With LDA, we obtain for PbCr2GeO6 [#99] (remark: doubtful: it includes the strain energy of another functional's geometry) a formation energy of -1.7 eV/atom.

With EAM (force field), we obtain for FeCoPtNi [#47] a volume of 12 Å³/atom.

Calculations on Ti2PdAu [#25] (+1.5% uniaxial strain along [001]) with PBEsol yield a lattice constant a of 2.750 Å, a lattice constant b of 4.595 Å, a lattice constant c of 4.975 Å, a density of 10.54 g/cm³, a mean distance to the nearest neighbour of 2.749 Å and a shortest distance from Pd to its first shell of neighbours of 2.749 Å.

With PBEsol, we obtain for a free-standing 2D crystal of BiSbSTe2 (+4.5% biaxial strain in its plane) an energy relative to the unstrained cell of 29.52 meV/atom and a mean in-plane stress, positive in tension of 3.222 N/m.

Calculations on ordered SnSSe0.5Te0.5 [#156] (+2% biaxial strain in the (0001) plane) with PBE+D3(BJ) yield a volume of 26 Å³/atom.

With PBE, we obtain for LaPb2TaO6 [#12] (-1.5% biaxial strain in the (001) plane) a calculated band gap of 1.9 eV.

Calculations on HfWCoSi2 [I-4m2] (-1.5% biaxial strain in the (001) plane) with PBEsol yield a calculated band gap of 0.0 eV.

With PBE, we obtain for Mg3Zn3Al4N8 [C2] (remark: doubtful) a hole mass (harmonic mean over directions) of 1.119 m_e.

With PET-OMat-S (machine-learned potential), we obtain for Ti2SiGeO8 [Imm2] (-1% biaxial strain in the (001) plane) an energy relative to the unstrained cell of 2.029 meV/atom and a mean in-plane stress, positive in tension of -3.425 GPa.

Calculations on Pt2Pd2GeSi3 [Pm] (-3.6% uniaxial strain along [100], other dimensions held) with SCAN yield a density of states within about 0.2 eV of the Fermi level of 0.252 states/eV per atom.

With PBE, we obtain for Ba2SrTi3O9 [#99] a hole mass (harmonic mean over directions) of 1.276 m_e.

Calculations on Hf2ZrS6 [P-3m1] (-0.75% biaxial strain in the (0001) plane) with HSE06@PBE yield a calculated band gap of 1.6 eV.

Calculations on Ta4HfC5 [#12] with PBEsol yield a calculated band gap of 0.0 eV.

Calculations on Cd5HgS3Se3 [#8] with PBE yield a formation energy of -0.6 eV/atom.

Calculations on ordered Sn0.5Ge0.5O [#8] with LDA yield a hole mass (harmonic mean over directions) of 1.047 m_e.

Calculations on CoNi5O6 [#164] (-1.2% biaxial strain in the (0001) plane) with AM05 yield a density of states within about 0.4 eV of the Fermi level of 0.409 states/eV per atom, a spin polarisation near the Fermi level of -36.53 %, a largest spin moment on one atom of 2.283 μB, an energy relative to the unstrained cell of 1.724 meV/atom and a mean in-plane stress, positive in tension of -2.596 GPa.

With PBEsol, we obtain for TiW [#11] (+1.5% biaxial strain in the (001) plane) a volume of 16 Å³/atom.

With PBE, we obtain for MgGeSb2 [Pna21] (+0.5% biaxial strain in the (001) plane) a hole mass (harmonic mean over directions) of 0.098 m_e.

With AM05, we obtain for WNbC [#156] a density of states within about 0.2 eV of the Fermi level of 0.353 states/eV per atom and a mean Fermi velocity of 6.421 10⁵ m/s.

Calculations on SiWO5 [#6] (+0.5% biaxial strain in the (001) plane) with PBEsol (remark: doubtful) yield a mean electron effective mass of 2.84 m_e.

With PBEsol, we obtain for columbite MgNb2O6 (+2.25% shear strain between [100] and [010]) a hole mass (harmonic mean over directions) of 2.059 m_e, an energy relative to the unstrained cell of 1.225 meV/atom and a shear stress of 1.540 GPa.

With PBEsol, we obtain for TaWC [#156] (on the lattice of TaNbC) a mean distance to the nearest neighbour of 2.161 Å and a mean distance from the W site to its 3 nearest neighbours of 2.144 Å.

Calculations on Fe [#225] with r2SCAN (remark: doubtful) yield a density of states within about 0.2 eV of the Fermi level of 1.594 states/eV per atom, a mean Fermi velocity of 3.793 10⁵ m/s, a shear modulus (Hill average) of 184.3 GPa, a Young's modulus (Hill average) of 462.7 GPa, an elastic constant C11 of 455.7 GPa and an elastic constant C12 of 245.3 GPa. Experimentally, Fe (Im-3m) has a Young's modulus of 206 GPa (293 K). Experimentally, Fe (α bcc, Im-3m) has a shear modulus of 82 GPa.

With PBEsol, we obtain for MnPtAgGe [#216] a density of states within about 0.2 eV of the Fermi level of 0.360 states/eV per atom, a mean Fermi velocity of 5.783 10⁵ m/s, a spin polarisation near the Fermi level of -0.75 % and a largest spin moment on one atom of 3.784 μB.

Calculations on ordered Mg0.25Zn0.75O [#156] (+1.2% biaxial strain in the (11-20) plane) with PET-OMat-S (machine-learned potential) yield a volume of 13 Å³/atom.

With GFN1-xTB (tight binding), we obtain for VN [#194] a volume of 8 Å³/atom. When VN (Fm-3m) is measured, the volume is 8.79 Å³/atom (diffraction).

Calculations on ScGe2BiSe5 [#156] (+2% biaxial strain in the (0001) plane, other dimensions held) with rev-vdW-DF2 yield a calculated band gap of 0.0 eV.

With LDA, we obtain for ordered Sn0.5Si0.5O2 [#31] (-0.75% biaxial strain in the (100) plane) a volume of 10 Å³/atom.

Calculations on ZnSiN2 [R3m] (+1.6% biaxial strain in the (0001) plane, other dimensions held) with PET-OMAD-S (machine-learned potential) yield a lowest optical phonon at the zone centre (negative if imaginary) of 178.5 cm⁻¹.

With PBE, we obtain for fcc Ni a net magnetic moment of 0.6 μB/atom. Experimentally, it has a saturation moment per atom of 0.61 μB (fcc, 298 K).

With PET-OMat-S (machine-learned potential), we obtain for Pt3CoAl4 [#146] a bulk modulus of 175 GPa.

Calculations on WMoN2 [P63/mmc] with PET-MAD-S 1.6 (machine-learned potential) yield a lowest optical phonon at the zone centre (negative if imaginary) of 71.09 cm⁻¹.